crystal & symmetry & theory & result & experiment \\
\hline
RbAlTiO$_4$ & Pna2$_1$, No. 33 & r²SCAN & effective electron mass in the c direction 5.6 mₑ; conduction-band effective mass along a 6.5 mₑ; electron m* (∥ b) 7.5 mₑ & - \\
RbEuCr2O8 & C2/m & r²SCAN & conduction-band effective mass along a 10 mₑ; electron m* (∥ b) 25 mₑ & - \\
Rb$_2$IF$_5$ & P$\bar{1}$, No. 2 & r²SCAN & effective mass of electrons at an angle of 11° to [110] 4.1 mₑ; effective mass of electrons at an angle of 4° to [101] 5.6 mₑ; effective mass of electrons at an angle of 7° to [1$\bar{1}$$\bar{1}$] 8.7 mₑ & - \\
CsSr$_2$UO$_5$ & Immm, No. 71 & r2SCAN+U & effective electron mass in the c direction 1.8 mₑ; conduction-band effective mass along a 2.0 mₑ; electron m* (∥ b) 2.3 mₑ & - \\
YbHCl & P4/nmm, No. 129 & r²SCAN & in-plane electron effective mass m*$_{ab}$ 0.48 mₑ; effective electron mass in the c direction 1.1 mₑ & - \\
C4H8F4O2Te & C2/c & r2SCAN+rVV10 & effective electron mass at 21° to the ab-plane normal 14 mₑ; [10$\bar{1}$]-direction electron mass 17 mₑ; electron m* (∥ b) 50 mₑ & - \\
Ag5BiO4 & P21/c & r²SCAN & effective electron mass at 7° to the ab-plane normal 1.1 mₑ; electron m* (∥ b) 6.2 mₑ; conduction-band effective mass at 7° from the a axis 11 mₑ & - \\
Sr$_4$Zn$_3$F$_{14}$ & P$\bar{6}$2m, No. 189 & r²SCAN & in-plane electron effective mass m*$_{ab}$ 0.56 mₑ; effective electron mass in the c direction 0.64 mₑ & - \\
C$_{16}$H$_{16}$N$_2$ & P2$_1$/c, No. 14 & r2SCAN+rVV10 & conduction-band effective mass at 4° from the a axis 2.8 mₑ; electron m* (∥ b) 6.1 mₑ; effective electron mass at 4° to the ab-plane normal 15 mₑ & - \\
MnH2Se2O8 & P21/c, #14 & r2SCAN+U & effective mass of electrons at an angle of 24° to the normal of the (100) plane 0.55 mₑ; effective mass of electrons at an angle of 4° to [10$\bar{1}$] 0.61 mₑ; electron m* (∥ b) 0.62 mₑ & - \\
Cs$_2$KNp$_3$S$_8$ & R3m, No. 160 & r2SCAN+rVV10 & in-plane electron effective mass m*$_{ab}$ 2.8 mₑ & - \\
Ba2V2O7 & P-1 & r²SCAN & effective mass of electrons at an angle of 10° to the normal of the (100) plane 37 mₑ & - \\
RbC$_2$N$_2$I$_3$ & Pmmn, No. 59 & r2SCAN+rVV10 & electron m* (∥ b) 0.78 mₑ; effective electron mass in the c direction 2.4 mₑ; conduction-band effective mass along a 5.4 mₑ & - \\
Cd(C$_2$H$_6$OS)$_2$(SCN)$_2$ & P$\bar{1}$, No. 2 & r2SCAN+rVV10 & conduction-band effective mass at 18° from the a axis 1.6 mₑ; electron effective mass m$_e$* (13° off the b-axis) 8.2 mₑ; effective electron mass at 5° to the ab-plane normal 8.5 mₑ & - \\
Li$_3$TiV$_2$O$_6$ & P$\bar{1}$, No. 2 & r2SCAN+U & conduction-band effective mass along a 0.89 mₑ; effective mass of electrons (14° from the normal to the a–c plane) 4.0 mₑ; effective electron mass at 19° to the c direction 13 mₑ & - \\
Rb$_4$Ca$_3$F$_{10}$ & I4/mmm, No. 139 & r²SCAN & in-plane electron effective mass m*$_{ab}$ 0.53 mₑ; effective electron mass in the c direction 0.96 mₑ & - \\
C$_{13}$H$_{13}$ClCuN$_2$O$_2$ & P$\bar{1}$, No. 2 & r2SCAN+rVV10 & electron effective mass m$_e$* (14° off the b-axis) 26 mₑ; effective electron mass at 21° to the ab-plane normal 33 mₑ & - \\
C$_9$H$_{14}$Br$_4$ & P$\bar{1}$, No. 2 & r2SCAN+rVV10 & conduction-band effective mass at 4° from the a axis 2.9 mₑ; effective electron mass at 20° to the ab-plane normal 3.4 mₑ; effective mass of electrons (22° from the normal to the a–c plane) 13 mₑ & - \\
CmTaO$_4$ & P2/c, No. 13 & r²SCAN & effective mass of electrons at an angle of 8° to [10$\bar{1}$] 1.4 mₑ; electron m* (∥ b) 3.5 mₑ; effective mass of electrons at an angle of 10° to [101] 8.6 mₑ & - \\
Li$_2$ScPuTe$_4$ & P2/m, No. 10 & r2SCAN+rVV10 & electron m* (∥ b) 5.2 mₑ; effective electron mass at 8° to the c direction 6.6 mₑ; effective mass of electrons at an angle of 8° to the normal of the (100) plane 18 mₑ & - \\
TlCrCl$_3$ & Pnma, No. 62 & r2SCAN+U+rVV10 & effective electron mass in the c direction 1.2 mₑ; electron m* (∥ b) 1.8 mₑ; conduction-band effective mass along a 1.9 mₑ & - \\
ε-InSe & P-6m2 & r2SCAN+rVV10 & in-plane electron effective mass m*$_{ab}$ 0.15 mₑ; effective electron mass in the c direction 0.095 mₑ & InSe (gamma-rhombohedral, R3m): electron mass 0.08 m_e (along c, quoted measured value from earlier work); InSe (γ, R3m): electron mass 0.141 m_e (in the basal plane, cyclotron resonance) \\
RaMnOsO$_6$ & C2, No. 5 & r2SCAN+U & effective electron mass along a* 2.2 mₑ; electron m* (∥ b) 4.6 mₑ; effective electron mass in the c direction 32 mₑ & - \\
C$_{28}$H$_{28}$Br$_2$N$_2$O$_{12}$ & P$\bar{1}$, No. 2 & r2SCAN+rVV10 & conduction-band effective mass along a 8.1 mₑ & - \\